Calculated properties

Formula & Symmetry & System & Functional & Remark & Result & lab value \\
\hline
1T-PtS2 & P-3m1 & - & revTPSS & it relaxed far from the starting structure; without LO-TO splitting & top optical phonon 330 cm-1 & PtS2 (P-3m1): highest zone-centre phonon = 343 cm⁻¹ (film, Raman) \\
Nd10OSe14 & I41/acd & - & optB86b-vdW & - & energy of formation -2.07 eV/atom & - \\
CuF (copper fluoride) & F-43m & - & MS2 & - & energy of formation -0.59 eV/atom & - \\
LaAuSb2 (lanthanum gold antimonide) & P4/nmm & - & PBEsol, at 300 K with vibrations, on the crystal relaxed again in that & - & volume 25.7 Å³/atom & volume = 25.66 Å³/atom (diffraction) \\
eta-Ni3Ti & P6_3/mmc & - & vdW-DF3-opt2 & - & energy of formation -0.52 eV/atom & formation enthalpy = -169 kJ/mol, or -0.437 eV per atom (by direct synthesis calorimetry) \\
O'3-NaNiO2 & C2/m & - & HSE06+D3 & - & energy of formation -1.43 eV/atom & - \\
DyNiSb (dysprosium nickel antimonide) & F-43m & - & DFT-LDA & - & volume 19.8 Å³/atom & volume = 20.92 Å³/atom (diffraction) \\
TiRh intermetallic & P4/mmm & - & HSE06+D3 & in its own antiferromagnetic order & net moment 0.00 μB/atom & - \\
Tl4CdI6 (thallium cadmium iodide) & P4/mnc & geometry: r2SCAN-rVV10 & an optimally tuned hybrid with spin-orbit coupling & - & calculated band gap 2.75 eV & band gap = 2.8 eV (direct) \\
defect chalcopyrite CdGa2S4 & - & - & r²SCAN+D4 & - & volume 22.4 Å³/atom & volume = 22.37 Å³/atom (diffraction) \\
cubic BaSnO3 & Pm-3m & on the r2SCAN structure & hybrid DFT (HSE06) & - & calculated least direct gap 2.95 eV & smallest direct gap = 3.5 eV (cubic perovskite, approximate) \\
L21 GaMnNi2 & - & - & r²SCAN0 & - & volume 12.4 Å³/atom & - \\
Fe2Mo3O8 (iron molybdenum oxide) & P6_3mc & - & revTPSS & - & lattice constant a 5.775 Å; lattice constant c 9.939 Å & a = 5.775, c = 10.064 Å (hexagonal polar, 1.7 K, neutron powder diffraction) \\
La2O7Zr2 pyrochlore & - & - & r²SCAN, Reuss's bound at 300 K & - & bulk modulus 163 GPa & bulk modulus = 171 GPa (pyrochlore, 298 K, value for fully dense material, ultrasonic pulse-echo) \\
CdMoO6Te & P-42_1m & - & hybrid DFT (HSE06) & - & calculated least direct gap 4.66 eV & band gap = 3.59 eV (tetragonal) \\
rock-salt SnTe & Fm-3m & - & hybrid DFT (HSE06) & - & energy of formation -0.27 eV/atom & formation enthalpy = -60.67 kJ/mol (298 K, mass spectrometry of the vapour) \\
ZnMn2O4 & I41/amd & - & AM05 & - & lattice constant a 5.673 Å; lattice constant c 9.262 Å & a = 5.75, c = 9.17 Å (hetaerolite) \\
rock-salt CrN & Fm-3m & - & PBE+D3 & the same as without the splitting, since it is a metal in PBE+D3 & highest phonon at Γ with LO-TO splitting 548 cm⁻¹ & - \\
Zr2Co intermetallic & I4/mcm & - & HSE06+D3 & - & volume 18.2 Å³/atom & volume = 18.62 Å³/atom (diffraction) \\
alpha-Sn & - & - & DFT (PBEsol) & - & volume 34.9 Å³/atom & volume = 34.19 Å³/atom (diffraction) \\
Ba2V4Te3O18 & C2/c & - & DFT (r2SCAN) & - & volume 15.3 Å³/atom & volume = 15.09 Å³/atom (293 K, diffraction) \\
O4SiZr & I4_1/amd & - & DFT (r2SCAN) & - & lattice constant c 5.987 Å & c = 6.015 Å (zircon, X-ray diffraction) \\
delafossite CuGaO2 & - & - & hybrid DFT (HSE06) & - & calculated least direct gap 3.80 eV & CuGaO2 (Pna21): optical gap = 1.47 eV (at an unstated temperature, by diffuse reflectance, on a powder) \\
CdCl2-type Cl2Co & R-3m & - & DFT (PBEsol) & - & calculated band gap 0.36 eV & optical gap = 3.35 eV (single crystal, charge-transfer absorption edge) \\
full-Heusler NbNi2Sn & - & - & DFT (PBEsol) & - & longitudinal speed of sound 5.09 km/s; transverse speed of sound 2.06 km/s; Debye temperature 273 K & Debye temperature = 208 K (calorimetric, low-temperature specific heat) \\
L21 GaHfNi2 & - & - & DFT (PBE) & - & energy of formation -0.55 eV/atom & - \\
TiS3 (titanium sulfide) & P2_1/m & - & DFT (PBEsol) & - & volume 18.1 Å³/atom & volume = 18.12 Å³/atom (293 K, diffraction) \\
CaZn2 intermetallic & Imma & - & r²SCANh & - & volume 20.9 Å³/atom & - \\
CeClMoO4 & Pc & - & DFT (PBEsol) & - & volume 15.0 Å³/atom & volume = 15.71 Å³/atom (297 K, diffraction) \\
AlB2-type B2Lu & P6/mmm & - & revPBE & - & energy of formation -0.67 eV/atom & - \\
Heusler Ru2SiV & - & - & LAK & - & spin moment of V 0.99 μB & - \\
Mg2Cu intermetallic & Fddd & - & optB88-vdW & - & energy of formation -0.14 eV/atom & formation enthalpy = -29.5 kJ/mol, or -0.102 eV/atom (orthorhombic, 298 K) \\